{"formula": "Sn2Zn3Te5", "sg": "#119", "xc": "r²SCAN", "calculated energy gap [eV]": 0.37}
{"formula": "YHfIr2", "sg": "#123", "xc": "r²SCAN", "E_f [eV/atom]": -0.96}
{"formula": "Mo3B4", "sg": "#71", "xc": "r2SCAN+D3(BJ)-ATM", "E_f [eV/atom]": -0.45}
{"formula": "cobalt diarsenide", "sg": "#14", "case": "+0.5% strain applied along the [010] axis", "xc": "PBEsol", "wavenumber of the lowest-lying optical phonon at the Brillouin zone centre (negative if imaginary) [cm-1]": 101.2, "κl,avg (300 K) [W/mK]": 26.08, "directionally averaged lattice thermal conductivity at 300 K without isotope scattering [W/mK]": 26.08, "lab value": "unstrained CoAs2 (P21/c): thermal conductivity 11.7 W/(m K) (polycrystal, 300 K, total thermal conductivity)"}
{"formula": "PbGe", "sg": "#156", "xc": "r²SCAN", "electronic density of states near the Fermi level (within about 0.2 eV) [states/eV per atom]": 0.376}
{"formula": "Ti3Co2Cu", "sg": "#123", "case": "under biaxial strain of -3% in the (001) plane", "xc": "LDA", "electronic density of states near the Fermi level (within about 0.2 eV) [states/eV per atom]": 1.396, "maximum spin magnetic moment on a single atom [Bohr magnetons]": 0.000}
{"formula": "KY2FeO6", "sg": "#148", "xc": "CHGNet 0.3.0+D3(BJ) (machine-learned potential)", "B0 [GPa]": 70}
{"formula": "RbNaCdTe2", "sg": "I-4m2", "xc": "HSE03", "calculated direct gap Eg,dir [eV]": 1.672}
{"formula": "TaNiAl2", "sg": "#123", "xc": "PET-OMat-S (machine-learned potential)", "remark": "without LO-TO splitting", "highest Γ-point phonon frequency [cm-1]": 347}
{"formula": "Ta2Pd", "sg": "#139", "xc": "HSE06", "wavenumber of the lowest-lying optical phonon at the Brillouin zone centre (negative if imaginary) [cm-1]": 90.64}
{"formula": "In3BAl2Sb6", "sg": "Pmm2", "xc": "SevenNet-0 (machine-learned potential)", "remark": "without LO-TO splitting", "highest Γ-point phonon frequency [cm-1]": 502}
{"formula": "Ti2AlN", "sg": "#160", "xc": "optB86b-vdW", "electronic density of states near the Fermi level (within about 0.4 eV) [states/eV per atom]": 0.460}